DFT results

## AgAu, (112̄0) slab, about 9 Å thick ({110} on the underlying cubic axes)
PBE results
length of lattice vector a: 5.064 Å
b lattice parameter: 5.109 Å
⟨d_NN⟩: 2.844 Å
vertical height h between the lowest and highest atoms: 7.282 Å

## ilmenite cadmium metastannate, (112̄0) slab, 5.5 Å film
PBE results
electron affinity (EA): 5.20 eV

## BrCl₅Cs₂Sn (I4mm, no. 107)
r2SCAN results
calculated direct gap E_g,dir: 2.668 eV

## copper monochloride, (110) slab, about 9 Å thick, with Br for the outermost Cl
PBEsol results
electron affinity (EA): 4.06 eV

## CuFeNi (P3m1, no. 156), (112̄0) slab, 6.2 Å film
PBEsol results
magnetic moment: 1.12 μB per atom

## AsGa₇P₃Sb₃ (R3, no. 146)
PBE results
crystal density: 4.887 g/cc
⟨d_NN⟩: 2.462 Å
length of lattice vector a: 10.91 Å
length of lattice vector c: 10.10 Å
average nearest-neighbor distance around As (CN = 4): 2.497 Å
average nearest-neighbor distance around P (CN = 4): 2.419 Å

## ordered ZnSe₀.₂₅S₀.₇₅ (P4̄3m, no. 215), Mg at the Zn position, 1 in 16
PBEsol results
ΔE_sub: -1.09 eV

## alpha-SnSe (Pnma), sheet, 2 layers
rev-vdW-DF2 results
electron affinity (EA): 3.74 eV
lab value: SnSe (orthorhombic (GeS-type, Pnma)): electron affinity 4.03 eV ((100) face, photoemission plus optical absorption)

## Hf2CN (C2/m), neutral C vacancy, 32-atom cell
r2SCAN results
mean outward NN displacement Δr around the defect: 0.080 Å
max. displacement of host atoms: 0.095 Å

## ordered In₀.₅Sc₀.₅N (Pna2₁, no. 33), (010) slab, 7.0 Å film
RPBE results
electron affinity (EA): 2.31 eV

## B₂FeW₂ (Immm, no. 71), (100) slab, 9.5 Å film
MACE-MPA-0 (machine-learned potential) results
E_surf: 3.98 J/m^2

## AlAs₂AuLi₂ (R3m, no. 160), Cd at the Li position (10-fold site), 25% Cd
PBEsol results
length of lattice vector a: 4.404 Å
length of lattice vector c: 20.95 Å
⟨d_NN⟩ (dopant site, 10-fold coordination): 3.044 Å
atomic volume change ΔΩ/Ω_0: 9.264 %

## Cu₅Ni₂ (C2/m, no. 12), (100) slab, 12.3 Å film
PBEsol results
near-Fermi-level density of states (DOS, window half-width ≈ 0.2 eV): 0.616 states/eV per atom

## CGeSiSn (R3m, no. 160), Ga at the Ge position (3-fold site), 1 in 8
PBE results
length of lattice vector a: 3.697 Å
length of lattice vector c: 38.42 Å
⟨d_NN⟩ (dopant site, 3-fold coordination): 2.352 Å
atomic volume change ΔΩ/Ω_0: -0.421 %

## Cu2WP2Cl2, Ta substituting for W in a sheet, 1 in 4
HSE06 results
calculated E_gap (HOMO-LUMO): 0.999 eV
total spin magnetic moment of the cell: 1 μB
max. atomic spin moment m_s: 0.178 μB

## In4Ga2P3As3 (Cm), neutral Ga-on-In antisite (site 3 of 4), 36-atom cell, from the pure elements
LDA results
remark: doubtful: it includes the strain energy of another functional's geometry
formation energy: -0.16 eV

## zinc-blende CdSe (F-43m), (110) surface, 10.8 Å film
PBEsol results
electron affinity (EA): 4.44 eV
lab value: CdSe (wurtzite, P63mc): electron affinity 4.95 eV (300 K)

## AlInN₆Sc₃Y (Cm, no. 8)
RPBE results
remark: doubtful: it includes the strain energy of another functional's geometry
mixing enthalpy with respect to Cm Y₂Sc₃AlN₆ and Cm In₂Sc₃AlN₆: -5.431 meV/atom

## alpha-HgNa, (001) slab, 5.3 Å film
PBEsol+D3(BJ) results
WF: 2.84 eV

## CsRbRe2N4F4 (C2)
PBEsol results
crystal density: 5.612 g/cc
⟨d_NN⟩: 2.001 Å
length of lattice vector a: 9.082 Å
b lattice parameter: 7.911 Å
length of lattice vector c: 6.340 Å
cell angle beta (conventional cell): 110.1 degrees

## LiScSn (F4̄3m, no. 216), neutral Sc vacancy defect, 24-atom cell
TPSS results
near-Fermi-level density of states (DOS, window half-width ≈ 0.4 eV): 0.388 states/eV per atom

## ordered Sn₀.₂₅Si₀.₇₅C (P3m1, no. 156)
r2SCAN results
remark: doubtful: it includes the strain energy of another functional's geometry
ΔE_f: 0.05 eV/atom

## AsGa₃N₂ (I4̄m2, no. 119), (100) slab, 7.0 Å film
PBE results
⟨d_NN⟩: 2.022 Å
slab thickness between the outermost nuclei: 5.875 Å
shortest interatomic distance d_min: 1.924 Å

## Cu3Au-type Cu₃Pt, (111) slab, 6.5 Å film
PW91 results
remark: doubtful
near-Fermi-level density of states (DOS, window half-width ≈ 0.2 eV): 0.349 states/eV per atom

## CdGeI₄ (Pm, no. 6), 2D sheet, 1 layer
LDA results
electron affinity (EA): 3.82 eV

## ordered Ge₁.₅Si₁.₅N₄ (P31c, no. 159)
PBEsol results
elastic stiffness constant C13: 115.1 GPa
elastic stiffness constant C33: 385.6 GPa
elastic stiffness constant C44: 106.5 GPa
ν_H: 0.268
hardness (Vickers, empirical estimate): 16.63 GPa

## zinc-blende InSb (F-43m), (110) surface, 9.2 Å film
HSE06 results
ionisation energy: 4.94 eV
lab value: ionisation energy 4.77 eV (single crystal, (110) face, photoelectric threshold)

## Bi₂GeSeTe₃ (R3m, no. 160), 2D sheet, 1 layer
LAK results
remark: doubtful: it includes the strain energy of another functional's geometry
ΔE_f: -0.11 eV/atom

## Janus SSeSn, 2D sheet, 5 layers
HSE06@PBE results
calculated E_g: 0.88 eV
lab value: SSeSn (alloy, P-3m1): band gap 1.59 eV (nanostructure, diffuse reflectance)

## NaSbTe2 (P3m1), (11-20) surface, 7.8 Å film
HSE06@PBE results
remark: doubtful: the cells may differ in a second way, such as a distortion that only some of them made, so their differences needn't come from the stated change
calculated E_g: 1.50 eV
lab value: bulk NaSbTe2 (alloy, Fm-3m): band gap 0.47 eV

## B₂N₃Sc (C2/m, no. 12)
LDA results
remark: doubtful: it includes the strain energy of another functional's geometry
ΔE_f: -1.65 eV/atom

## HfLi₂O₄V (P4/mmm, no. 123)
r2SCAN results
near-Fermi-level density of states (DOS, window half-width ≈ 0.4 eV): 0.180 states/eV per atom
spin polarization P close to the Fermi level: 52.77 %
max. atomic spin moment m_s: 2.179 μB